First-principles data

Te<sub>0.259</sub>Zr<sub>0.741</sub>Se<sub>2</sub> in P-3m1, No. 164, random-alloy phase by DFT-HSE06 => computed VBM–CBM gap 1.44 eV
LaGa<sub>0.625</sub>Ti<sub>0.375</sub>O<sub>3</sub> in Pnma, No. 62, random-alloy phase by DFT-HSE06 => computed VBM–CBM gap 2.39 eV
Hf<sub>0.625</sub>Zr<sub>0.375</sub>O<sub>2</sub> in P2<sub>1</sub>/c, No. 14, random-alloy phase by DFT-HSE06 => computed VBM–CBM gap 5.41 eV
Sb<sub>3</sub>TeI<sub>4</sub>Cl<sub>3</sub> in P3m1, No. 156 by r²SCAN+rVV10 => computed VBM–CBM gap 1.84 eV
petedunnite (CaZnSi<sub>2</sub>O<sub>6</sub>) in C2/c, No. 15 by DFT-r2SCAN => computed VBM–CBM gap 4.98 eV
C15 GdIr<sub>2</sub> by DFT-r2SCAN => computed VBM–CBM gap 0.00 eV
Sc<sub>6</sub>RhTe<sub>2</sub> in P-62m, No. 189 by DFT-r2SCAN => computed VBM–CBM gap 0.00 eV; vs experimental value: band gap 0 eV (a metal, no gap)
La<sub>0.5</sub>Y<sub>0.5</sub>OF in P4/nmm, No. 129, random-alloy phase by DFT-HSE06 => computed VBM–CBM gap 6.27 eV
Zr<sub>0.519</sub>Hf<sub>0.481</sub>Se<sub>2</sub> in P-3m1, No. 164, random-alloy phase by DFT-HSE06 => computed VBM–CBM gap 1.04 eV
TeS<sub>0.5</sub>O<sub>1.5</sub> in P4<sub>1</sub>2<sub>1</sub>2, No. 92, random-alloy phase by DFT-HSE06 (remark: The cell didn't keep the structure that is given, since its atoms moved up to 1.8 Å from their sites, so its values are those of a distorted form) => computed VBM–CBM gap 2.66 eV
Y<sub>2</sub>Hf<sub>2</sub>N<sub>3</sub> in C2/m, No. 12 by DFT-r2SCAN => computed VBM–CBM gap 0.00 eV
GdGa<sub>0.625</sub>Ti<sub>0.375</sub>O<sub>3</sub> in Pnma, No. 62, random-alloy phase by DFT-HSE06 => computed VBM–CBM gap 2.48 eV
Ca0.108Sr0.892O in Fm-3m, random alloy by DFT-HSE06 => computed VBM–CBM gap 4.83 eV
chalcopyrite MgSnP<sub>2</sub> by DFT-r2SCAN => computed VBM–CBM gap 1.76 eV
Cu<sub>1.25</sub>Ag<sub>0.75</sub>CdSiS<sub>4</sub> in Pmn2<sub>1</sub>, No. 31, random-alloy phase by DFT-HSE06 => computed VBM–CBM gap 2.24 eV
AuSe<sub>2</sub>Br in Cm, No. 8 by r²SCAN+rVV10 => computed VBM–CBM gap 0.00 eV
UHTeBr in R3m, No. 160 by r²SCAN+rVV10 => computed VBM–CBM gap 0.00 eV
Ge<sub>2</sub>TeS in P2<sub>1</sub>/m, No. 11 by DFT-r2SCAN => computed VBM–CBM gap 0.59 eV
V1.5Rh0.5O3 in C2/c, random alloy by DFT-HSE06 => computed VBM–CBM gap 2.29 eV
CuMo<sub>0.75</sub>W<sub>0.25</sub>O<sub>4</sub> in P-1, No. 2, random-alloy phase by DFT-HSE06 => computed VBM–CBM gap 3.34 eV
CdSe<sub>0.25</sub>S<sub>0.75</sub> in P6<sub>3</sub>mc, No. 186, random-alloy phase by DFT-HSE06 => computed VBM–CBM gap 2.02 eV
Ca<sub>2</sub>Ge<sub>0.25</sub>Si<sub>0.75</sub>O<sub>4</sub> in Pnma, No. 62, random-alloy phase by DFT-HSE06 => computed VBM–CBM gap 5.76 eV
monoclinic RuScCa2O6 in P2_1/c by DFT-r2SCAN => computed VBM–CBM gap 0.98 eV
GeSe<sub>0.133</sub>Te<sub>0.867</sub> in R3m, No. 160, random-alloy phase by DFT-HSE06 => computed VBM–CBM gap 0.75 eV